L12 FePd₃ by r²SCAN → atomic volume 14 Å^3/atom
BiN (space group P4/nmm) by HSE06 → theoretical smallest direct gap 0.42 eV
HgIBr (space group P42mc) by HSE06 → theoretical smallest direct gap 2.08 eV; vs experiment: HgIBr (alloy, Cmc21): band gap = 2.7 eV (approximate absorption edge from UV-vis diffuse reflectance)
YBeAl (space group P63/mmc) by r²SCAN → net magnetization 0.0 μB/atom
Fe2O3 (space group C2/m), element: Fe by PBEsol+U+V → mean U_LR 6.24 eV, average intersite interaction V with the ligands from linear-response theory 1.20 eV, fraction of d character at the top of the valence band in PBEsol+U+V 14 %
F8 Ir1 Pt1 (space group P2₁) by PBE → net magnetization 0.0 μB/atom
RbAcW2O8 (space group I-4) by HSE06 → net magnetization 0.0 μB/atom
Cl6 Hg1 Pt1 (space group R3) by r²SCAN+rVV10 → atomic volume 25 Å^3/atom
dolomite-type LuCr(BO₃)₂ by PBE → net magnetization 0.0 μB/atom
Ir4 Mn3 Rh1 (space group Cmmm) by r²SCAN → density 15.71 g/cm3, energy relative to the most stable decomposition products 34 meV/atom, atomization energy per atom 5.78 eV atom⁻¹, electronic density of states at the Fermi level N(EF) 0.82 per eV per atom
wurtz-stannite Ag₂CdGeS₄ by r²SCAN → density 4.77 g/cm3, energy relative to the most stable decomposition products -10 meV/atom, atomization energy per atom 3.26 eV atom⁻¹; vs experiment: density = 4.8334 g/cm³ (orthorhombic, Pmn2_1, X-ray density)
CrWO4 (space group Immm) by r²SCAN → enthalpy of formation -2.3 eV atom⁻¹
Cl8 Ga1 W1 (space group Cmcm) by r²SCAN+U+rVV10 → density 3.39 g/cm3, energy relative to the most stable decomposition products -2 meV/atom
Br1 Hg2 O1 (space group C2/c) by r²SCAN+D4 → net magnetization 0.0 μB/atom
elpasolite Cs₂NaHoF₆ by PBE → density 4.86 g/cm3, energy relative to the most stable decomposition products -42 meV/atom
Li1 O3 (space group Cmcm) by r²SCAN → site magnetic moment (max.) 0.28 μ_B, Js 0.00 T, energy advantage of parallel spin alignment over the best alternative arrangement -19 meV per magnetic atom
hexagonal P₄O₁₀ by r²SCAN+D4 → atomic volume 14 Å^3/atom; vs experiment: volume = 14.48 Å³/atom (diffraction)
K2 Se4 Sn1 Zn1 (space group I-42m) by HSE06 → theoretical smallest direct gap 2.85 eV
Co1 Ge2 Y1 (space group Cmcm) by r²SCAN → enthalpy of formation -0.6 eV atom⁻¹
C2 Ca1 N2 Pt1 (space group Amm2) by r²SCAN → density 4.42 g/cm3, energy relative to the most stable decomposition products 238 meV/atom, atomization energy per atom 5.87 eV atom⁻¹
H1 Li1 Sb1 Y1 (space group P-6m2) by PBE → enthalpy of formation -0.8 eV atom⁻¹
Cl1 Cr2 S2 (space group Pnma) by r²SCAN → enthalpy of formation -1.1 eV atom⁻¹
Li1 S2 Sb1 (space group C2/m), spin-restricted by r²SCAN → enthalpy of formation -0.8 eV atom⁻¹
Co1 F6 Fe1 Li1 (space group P4₂nm) by r²SCAN+U → maximum altermagnetic spin splitting 0.22 eV, mean altermagnetic spin-splitting energy ⟨ΔE⟩ 0.031 eV, altermagnetic (AM) stabilisation energy ΔE = min(E_non-AM) − min(EAM) 0.4 meV per magnetic atom
Fe1 Ge1 Mn8 (space group P4/nmm) by r²SCAN → density 6.82 g/cm3, atomization energy per atom 3.47 eV atom⁻¹, electronic density of states at the Fermi level N(EF) 0.70 per eV per atom
Li4CoO4 (space group Cmcm), compare: mixture by RPBE against the same mixture → ΔE_RPBE vs. competing-phase mixture 28 meV/atom
Ba1 Cu1 La1 Se3 (space group Cmcm) by HSE06 → theoretical smallest direct gap 2.22 eV
C14 VBe₂ (space group P6₃/mmc) by PBE → net magnetization 0.0 μB/atom
ZrCoPH (space group P4/nmm) by r²SCAN → enthalpy of formation -0.9 eV atom⁻¹
AgBiO2 (space group P21/m) by r²SCAN → theoretical smallest direct gap 2.24 eV
chalcostibite CuSbS2 (space group Pnma) by r²SCAN+rVV10 → enthalpy of formation -0.2 eV atom⁻¹; vs experiment: formation enthalpy = -119 kJ/mol, or -0.308 eV/atom (298 K, EMF)
O'3-NaNiO₂ (space group C2/m), start: r²SCAN by spin-polarised G₀W₀@r²SCAN → energy of the lowest unoccupied d state above the CBM (G0W0 from r2SCAN) 0.00 eV